DFT results

Within DFT-PBEsol, HfTi₂SSe₅ (P3m1) (remark: doubtful: it includes the strain energy of another functional's geometry) is found to have an enthalpy of formation of -1.2 eV atom⁻¹.
Within DFT-r2SCAN, SnSi5 (P2/m) is found to have a θ_D from the mean sound velocity of 497.5 K.
ZrV₂TaN₄ (P2/m) was studied in DFT-r2SCAN, where its ⟨d⟩ from the V site to its 6 NNs equals 2.166 Å.
Within DFT-r2SCAN, PtRhAl₂ (I4/mmm) (remark: without LO-TO splitting) is found to have a maximum zone-center phonon frequency (no LO-TO splitting) of 340 1/cm.
Within DFT-r2SCAN, Ru3Ga (Fm-3m) (on the lattice of Fe3Ga) (remark: without LO-TO splitting) is found to have a maximum zone-center phonon frequency (no LO-TO splitting) of 285 1/cm.
As measured, SiO2 (amorphous, fused silica) has a band gap of 9.0 eV (298 K). Within DFT-HSE06, SiO2 (Pnma) is found to have a calculated E_gap of 7.5 eV.
Measurements on unstrained SiC (3C, F-43m) find a smallest direct gap of 6.0 eV (298 K). Within GFN1-xTB (tight binding), moissanite-6H (silicon carbide) (+3% (112̄0) biaxial strain) is found to have a calculated minimum direct energy gap of 2.819 eV.
Si₅GeSn₄ (I4̄m2) (4 GPa) was studied in DFT-HSE06, where its calculated minimum direct energy gap equals 0.755 eV.
InBNAs (Amm2) was studied in r2SCAN+rVV10, where its orientationally averaged effective hole mass (harmonic average) equals 0.247 m₀.
In the lab, unstrained K3P (Na3As type, P63/mmc) shows a = 5.691, c = 10.05 Å. Within DFT-r2SCAN, K₃P (potassium phosphide) (P6₃/mmc) (+1.2% (0001) biaxial strain) is found to have a unit-cell edge length a of 5.745 Å, a cell parameter along the c axis of 10.00 Å, a crystal density of 1.722 g cm⁻³, a mean distance to the closest neighbouring atom of 3.306 Å, a minimum first-shell distance around K of 3.303 Å and a maximum first-shell bond length around potassium of 3.726 Å.
hexagonal InFeO₃ (9 GPa) was studied in DFT-PBEsol (remark: not the ground state), where its density of states N(E) averaged over approximately E_F ± 0.2 eV equals 0.640 states/eV per atom, its spin polarization around the Fermi energy equals -84.63 % and its max. atomic spin moment m_s equals 2.255 Bohr magnetons.
Cu₂CdSnS₂Se₂ (C2) (+0.75% (001) biaxial strain) was studied in DFT (LDA), where its V/N equals 22 Å³ per atom.
As measured, Lu2O3 (bixbyite, Ia-3) has a density of 9.426 g/cm³. Lu₂O₃ (lutetia) (Pnma) was studied in DFT-r2SCAN, where its crystal density equals 11.08 g cm⁻³, its mean distance to the closest neighbouring atom equals 2.215 Å, its unit-cell edge length a equals 5.853 Å, its b-axis lattice constant equals 3.228 Å, its cell parameter along the c axis equals 12.63 Å and its average distance from the Lu site to its first coordination shell equals 2.333 Å.
Within DFT-PBEsol, Pd₄InGa₃Sn₄ (P4̄3m) is found to have an enthalpy of formation of -0.4 eV atom⁻¹.
Ag₁₀PtAu (Fmmm) (+3% (100) biaxial strain) was studied in DFT-HSE06, where its V/N equals 18 Å³ per atom.
Within PET-OMat-S (machine-learned potential), Y2PtAu (P4/mmm) is found to have a lowest zone-centre optic mode frequency (negative when imaginary) of 53.91 1/cm.
Ge₃S₃Se₂Te (P3m1) was studied in rVV10, where its density of states N(E) averaged over approximately E_F ± 0.2 eV equals 0.321 states/eV per atom.
WMo₄ (R3̄m) was studied in DFT-HSE06, where its enthalpy of formation equals 0.0 eV atom⁻¹.
Zr₂VC₃ (P3̄m1) was studied in mBEEF, where its V/N equals 12 Å³ per atom.
Mg₂Zr₂Ga (I4/mmm) was studied in MACE-MPA-0 (machine-learned potential), where its elastic stiffness coefficient c44 equals 57.82 GPa, its VRH Poisson's ratio equals 0.273, its longitudinal wave velocity of the polycrystalline aggregate equals 4.843 km s⁻¹, its polycrystalline shear wave velocity equals 2.707 km s⁻¹ and its θ_D from the mean sound velocity equals 326.8 K.
Within PET-OMat-S (machine-learned potential), Mg2Cd2HgTe5 (R3m) (-3.6% biaxial strain in the (0001) plane, other dimensions held) (remark: without LO-TO splitting) is found to have a maximum zone-center phonon frequency (no LO-TO splitting) of 284 1/cm.
Within TM, La3Y3Zn3AlSn2 (Imm2) (on the lattice of La3Y3Zn3AlGa2) is found to have a density of states N(E) averaged over approximately E_F ± 0.4 eV of 0.596 states/eV per atom.
When La2O2Se (P-3m1) at ambient pressure is measured, the volume is 20.44 Å³/atom (diffraction). La₂O₂Se (lanthanum oxyselenide) (P3̄m1) (2 GPa) was studied in DFT-HSE06, where its V/N equals 20 Å³ per atom.
SnGe12Si3 (P3m1) (+1.5% biaxial strain in the (0001) plane) was studied in GFN1-xTB (tight binding), where its E(ε) − E(0) equals 4.373 meV atom⁻¹ and its mean in-plane normal stress in the tension-positive convention equals 1.901 GPa.
Within DFT-PBEsol, CoPt2Pd2 (I4mm) (on the lattice of CoPt2Ni2) is found to have a density of states N(E) averaged over approximately E_F ± 0.2 eV of 1.274 states/eV per atom, a spin polarization around the Fermi energy of -9.35 % and a max. atomic spin moment m_s of 1.777 Bohr magnetons.
Within DFT-HSE06, Ni₂Cd₃ (P3̄m1) is found to have a density of states N(E) averaged over approximately E_F ± 0.2 eV of 0.382 states/eV per atom.
KNaAg₂C₄N₄ (P2/m) (8 GPa) was studied in AM05, where its V/N equals 14 Å³ per atom.
SrZrAsPO₈ (Cm) was studied in DFT-r2SCAN, where its V/N equals 14 Å³ per atom.
Experiment gives unstrained GeTe (R3m) an optical gap of 0.5 eV. Within DFT-HSE06, α-germanium telluride (R3m) (under uniaxial strain of +3% in the [112̄0] direction, other dimensions fixed) is found to have a calculated E_gap of 0.6 eV.
CdPt₅P (P4/mmm) was studied in DFT (LDA), where its enthalpy of formation equals -0.4 eV atom⁻¹.
Hg2Zn2Se3Te (Cm) was studied in M06-SX, where its calculated minimum direct energy gap equals 0.881 eV.
Within r2SCAN+D3(BJ)-ATM, CsCd₂GaSe₄ (I4̄2m) is found to have a lowest zone-centre optic mode frequency (negative when imaginary) of 30.15 1/cm.